Calculated properties

Formula  Space group  System  experiment  Theory  Remark  Result
LaSnPb2  P4/mmm  -  -  WC  -  mean density of states in a window of roughly ±0.4 eV centred on E_F 0.590 states/eV per atom; Voigt–Reuss–Hill shear modulus 24.89 GPa; E_Hill 65.13 GPa; maximum phonon frequency at Γ (simulation cell) 135.7 cm-1; enthalpy of mixing ΔH_mix from the Pm-3m end members LaPb₃ and LaSn₃ 6.923 meV/atom; Hill-averaged Poisson ratio 0.308
beta-La  -  -  -  r2SCAN+D4  -  mean density of states in a window of roughly ±0.4 eV centred on E_F 1.622 states/eV per atom
Be2ZnCu3  P-3m1  -  -  LAK  -  mean density of states in a window of roughly ±0.4 eV centred on E_F 0.227 states/eV per atom
rock salt ZrN  -  -  ZrN (Fm-3m): plasma energy = 7.66 eV (film, 295 K, Drude-Lorentz fit to published optical spectra)  DFT-PBEsol  -  mean density of states in a window of roughly ±0.4 eV centred on E_F 0.321 states/eV per atom; ħω_p (directional average) 8.935 eV; direction-averaged ρλ 6.558 10⁻¹⁶ Ω m²
body-centered cubic K  -  -  -  DFT (LDA)  -  mean density of states in a window of roughly ±0.4 eV centred on E_F 0.727 states/eV per atom
In2 Ti1  P4/mmm  -  -  DFT (LDA)  -  mean density of states in a window of roughly ±0.4 eV centred on E_F 0.938 states/eV per atom; electron spin polarization in an energy window around E_F 0.41 %; largest atomic spin magnetic moment 0.209 μ_B
Nb1 V1  Pm-3m  -  -  DFT (LDA)  -  mean density of states in a window of roughly ±0.4 eV centred on E_F 1.494 states/eV per atom; maximum phonon frequency at Γ (simulation cell) 249.9 cm-1; mixing enthalpy (reference states: V and Nb, both in space group Im-3m) 61.75 meV/atom
Ta1 W1  P4/nmm  superlattice, 2/2 stacking  -  DFT-PBEsol  -  mean density of states in a window of roughly ±0.4 eV centred on E_F 0.625 states/eV per atom; ħω_p (directional average) 7.643 eV; Drude ħω_p (ab-plane component) 7.786 eV; Drude ħω_p (c-axis component) 7.348 eV; direction-averaged ρλ 7.146 10⁻¹⁶ Ω m²; product of resistivity and electron mean free path in the ab plane 6.867 10⁻¹⁶ Ω m²
fcc Pt  -  -  -  rSCAN  -  mean density of states in a window of roughly ±0.4 eV centred on E_F 1.434 states/eV per atom
In  R-3m  -  -  DFT (LDA)  doubtful  mean density of states in a window of roughly ±0.4 eV centred on E_F 0.430 states/eV per atom
C3 N1 Ti4  Pm-3m  -  -  DFT-PBEsol  -  mean density of states in a window of roughly ±0.4 eV centred on E_F 0.228 states/eV per atom; Voigt–Reuss–Hill shear modulus 207.1 GPa; E_Hill 496.9 GPa; maximum phonon frequency at Γ (simulation cell) 604.9 cm-1; enthalpy of mixing ΔH_mix from the Fm-3m end members TiC and TiN -33.53 meV/atom; Hill-averaged Poisson ratio 0.200
rock salt LaTe  Fm-3m  -  -  rev-vdW-DF2  -  mean density of states in a window of roughly ±0.4 eV centred on E_F 0.557 states/eV per atom
D022 TaAl3  I4/mmm  -  -  DFT (LDA)  -  mean density of states in a window of roughly ±0.4 eV centred on E_F 0.190 states/eV per atom
ordered Hf₀.₂₅Ti₀.₇₅  Pm-3m  -  -  LAK  -  mean density of states in a window of roughly ±0.4 eV centred on E_F 1.466 states/eV per atom; mixing enthalpy (reference states: Hf and Ti, both in space group Fm-3m) 26.19 meV/atom
L10 PdAu  -  -  -  LDA (VWN)  doubtful  mean density of states in a window of roughly ±0.4 eV centred on E_F 0.966 states/eV per atom
B6 Hf2 Lu1  R-3m  -  -  DFT-PBE  -  mean density of states in a window of roughly ±0.4 eV centred on E_F 0.160 states/eV per atom
Cu  Fm-3m  -  shear modulus = 44.1 GPa (fcc, polycrystal, annealed bar), Young's modulus = 125 GPa (annealed), C11 = 170 GPa (single crystal, 300 K, ultrasonic pulse-echo), C12 = 121 GPa (single crystal, 300 K), C44 = 75.4 GPa (at room temperature, by averaging published measurements, on single crystals)  DFT-PBEsol  -  mean density of states in a window of roughly ±0.4 eV centred on E_F 0.326 states/eV per atom; Voigt–Reuss–Hill shear modulus 59.13 GPa; E_Hill 158.5 GPa; C11 206.0 GPa; C12 145.6 GPa; C44 92.50 GPa
Lu1 Ru2 Ti1  Fm-3m  -  -  DFT-PBEsol  -  mean density of states in a window of roughly ±0.4 eV centred on E_F 0.575 states/eV per atom; Voigt–Reuss–Hill shear modulus 76.49 GPa; E_Hill 201.4 GPa; maximum phonon frequency at Γ (simulation cell) 212.2 cm-1; enthalpy of mixing ΔH_mix from the Pm-3m end members LuRu and TiRu 63.31 meV/atom; Hill-averaged Poisson ratio 0.316
Ca3La  Pm-3m  -  -  DFT-PBEsol  doubtful  mean density of states in a window of roughly ±0.4 eV centred on E_F 1.742 states/eV per atom
ordered Zr₀.₇₅Ti₀.₂₅C  Pm-3m  -  -  MS2  -  mean density of states in a window of roughly ±0.4 eV centred on E_F 0.148 states/eV per atom
Ir3RhAl4  Im-3m  -  -  DFT-PBEsol  doubtful  mean density of states in a window of roughly ±0.4 eV centred on E_F 0.269 states/eV per atom
B6 Mo2 Ta1  R-3m  -  -  DFT-PBEsol  -  mean density of states in a window of roughly ±0.4 eV centred on E_F 0.361 states/eV per atom; Voigt–Reuss–Hill shear modulus 179.9 GPa; E_Hill 452.9 GPa; maximum phonon frequency at Γ (simulation cell) 898.3 cm-1; Hill-averaged Poisson ratio 0.259; polycrystalline P-wave velocity 7.750 km s⁻¹
L12 LaPd₃  -  -  -  optB88-vdW  -  mean density of states in a window of roughly ±0.4 eV centred on E_F 0.303 states/eV per atom
Al5 Rh1 Sc2  I4/mmm  -  -  DFT-PBEsol  -  mean density of states in a window of roughly ±0.4 eV centred on E_F 0.436 states/eV per atom; Voigt–Reuss–Hill shear modulus 73.56 GPa; E_Hill 180.4 GPa; maximum phonon frequency at Γ (simulation cell) 378.3 cm-1; enthalpy of mixing ΔH_mix from the Pm-3m end members ScRh₃ and ScAl₃ -81.57 meV/atom; Hill-averaged Poisson ratio 0.226
monteponite (CdO)  -  -  -  LDA (VWN)  doubtful  mean density of states in a window of roughly ±0.4 eV centred on E_F 0.048 states/eV per atom
Ba1 K3  Fm-3m  -  -  optB88-vdW  -  mean density of states in a window of roughly ±0.4 eV centred on E_F 1.151 states/eV per atom; mixing enthalpy (reference states: K and Ba, both in space group Im-3m) 101.4 meV/atom
Hf3TiB8  P6/mmm  -  -  DFT (LDA)  -  mean density of states in a window of roughly ±0.4 eV centred on E_F 0.108 states/eV per atom; Voigt–Reuss–Hill shear modulus 265.2 GPa; E_Hill 602.3 GPa; C11 655.9 GPa; C12 69.27 GPa; C13 136.8 GPa
Al2 Mo1  P4/mmm  -  -  DFT (LDA)  -  mean density of states in a window of roughly ±0.4 eV centred on E_F 0.449 states/eV per atom
SrPb3  Pm-3m  -  -  DFT-PBEsol  doubtful  mean density of states in a window of roughly ±0.4 eV centred on E_F 0.460 states/eV per atom
AlB2-type ZrB₂  -  -  -  DFT-PBE  -  mean density of states in a window of roughly ±0.4 eV centred on E_F 0.091 states/eV per atom
fcc Au  -  -  -  optB88-vdW  -  mean density of states in a window of roughly ±0.4 eV centred on E_F 0.318 states/eV per atom
Sm-type Li  -  -  -  DFT-r2SCAN  -  mean density of states in a window of roughly ±0.4 eV centred on E_F 0.442 states/eV per atom; E − E_bcc 2.20 meV/atom